First-principles data

| compound | symmetry | system | method | remark | result | experiment |
|---|---|---|---|---|---|---|
| HfS2 | P-3m1, No. 164 | keeping the HfSe2 lattice | r2SCAN meta-GGA | - | directionally averaged hole effective mass (harmonic mean) 0.978 m_e | - |
| Sn3C2Ge | I-4m2 | - | r2SCAN meta-GGA | - | formation energy from the elements 0.60 eV/atom | - |
| PbSiGe2 | P-4m2 | - | DFT (PBEsol) | - | D_calc 6.105 g/cm^3; ⟨d_NN⟩ 2.511 Å; unit cell dimension a 4.153 Å; cell length c 6.002 Å; mean Pb-site bond distance (CN = 4) 2.676 Å | - |
| SiGe | R3m | - | GFN1-xTB (tight binding) | - | V/N 23.1 Å^3/atom | - |
| KGeI3 | R3m | - | PET-OMat-S (machine-learned potential) | - | V/N 46.2 Å^3/atom | - |
| Sc3YIn2Al3N9 | P31m, No. 157 | - | SevenNet-0 (machine-learned potential) | - | formation energy from the elements -1.09 eV/atom | - |
| MnCoNiGe | F-43m, No. 216 | - | DFT (PBE) | - | V/N 12.1 Å^3/atom | - |
| In4NPAs2 | P1, No. 1 | - | DFT (PBE) | - | E_rel (reference: Pm ordering, 62% unlike pairs) 5.441 meV atom⁻¹ | - |
| Hf3S5Se | - | isolated sheet | r2SCAN meta-GGA | - | electron affinity χ 5.03 eV | - |
| ZrTiCr2Fe2 | Amm2, No. 38 | - | DFT (PBE) | - | near-Fermi-level density of states (DOS, window half-width ≈ 0.4 eV) 1.086 states/eV per atom; spin polarization near the Fermi level -0.36 %; largest single-site spin moment (m_max) 1.339 Bohr magnetons | - |
| Hf2SnSiO8 | I-4m2 | - | DFT-LDA | doubtful | directionally averaged hole effective mass (harmonic mean) 4.180 m_e | - |
| CaMgNF | I-4m2, No. 119 | - | mBJ | - | directionally averaged hole effective mass (harmonic mean) 1.010 m_e | - |
| K3Na3Cu6As4 | Cm, No. 8 | (001) plane strained biaxially by -0.75% | PBE+D3 | - | calculated E_g^dir 0.691 eV | - |
| InGaAlSb3 | Imm2 | +3% shear strain between [010] and [100] | PET-OMat-S (machine-learned potential) | - | minimum optical phonon frequency ω_min at the Γ point (imaginary modes negative) 43.49 cm^-1 | - |
| NaAlTe2 | I4/mcm | -1% biaxial strain in the (001) plane | GLLB-SC | - | calculated E_g 2.60 eV | - |
| Mg3FeSi2O8 | Pmc21 | -1% biaxial strain in the (001) plane | r2SCAN meta-GGA | - | largest single-site spin moment (m_max) 3.657 Bohr magnetons; E(ε) − E(0) 2.153 meV atom⁻¹; mean in-plane normal stress in the tension-positive convention -3.053 GPa | - |
| FePtNi | P3m1, No. 156 | -1.5% biaxial strain in (0001), no Poisson relaxation | DFT (PBEsol) | - | total magnetic moment per atom 1.24 μ_B/atom | - |
| Tl2SbCl | P-6m2 | - | DFT-LDA | - | near-Fermi-level density of states (DOS, window half-width ≈ 0.2 eV) 0.439 states/eV per atom | - |
| Sn3As4 | P-43m, No. 215 | - | revTPSS | - | elastic modulus C44 29.81 GPa; ν_H 0.266; speed of sound (longitudinal, polycrystalline) 3.545 km s⁻¹; polycrystalline shear wave velocity 2.002 km s⁻¹; Debye temperature derived from elastic moduli 219.6 K | - |
| WSe2 | - | isolated sheet | CHGNet 0.3.0 (machine-learned potential) | - | minimum optical phonon frequency ω_min at the Γ point (imaginary modes negative) 137.4 cm^-1 | - |
| Ru2FeNi | C2/m, No. 12 | +2.4% biaxial strain in (001), no Poisson relaxation | DFT (PBEsol) | doubtful | E(ε) − E(0) 23.76 meV atom⁻¹ | - |
| AlGaPN | Pm | - | MACE-MPA-0 (machine-learned potential) | - | Debye temperature derived from elastic moduli 495.1 K | - |
| NiSb2 | Pnnm | - | DFT-LDA | - | V/N 20.3 Å^3/atom | volume = 20.95 Å³/atom (diffraction) |
| Sn3GeSi2N8 | Pm, No. 6 | uniaxially strained by -2% along [001] | PBEsol+D3 | - | calculated E_g 1.13 eV | - |
| BaCaTi2O6 | Cm | on the lattice of BaSrTi2O6 | HSE06 hybrid DFT | - | calculated E_g 3.66 eV | - |
| FePt2Au | P4/mmm | on the lattice of FePt2Ni | WC | - | total magnetic moment per atom 0.93 μ_B/atom | - |
| Tl2SnCl6 | Fm-3m, No. 225 | (110) plane strained biaxially by +0.8% | DFT (PBE) | - | E(ε) − E(0) 0.241 meV atom⁻¹; mean in-plane normal stress in the tension-positive convention 0.166 GPa | - |
| KNiZn3F9 | P-6c2, No. 188 | - | PBE+U | - | formation energy from the elements -2.57 eV/atom | - |
| ScAl4BN6 | P3m1 | at 1.5 GPa | SevenNet-l3i5 (machine-learned potential) | - | V/N 10.5 Å^3/atom | - |
| SnCSi6 | R3m, No. 160 | - | PET-MAD-S 1.6 (machine-learned potential) | - | minimum optical phonon frequency ω_min at the Γ point (imaginary modes negative) 120.2 cm^-1 | - |
| La2FeAlO6 | R-3, No. 148 | - | DFT (PBEsol) | - | unit cell dimension a 5.363 Å; cell length c 13.00 Å; D_calc 7.027 g/cm^3; ⟨d_NN⟩ 2.007 Å; min. O–1NN distance 1.888 Å; distance from O to its farthest first-shell neighbor 1.915 Å | - |
| Al3GaB2N6 | P1 | - | DFT (PBEsol) | - | V/N 8.9 Å^3/atom | - |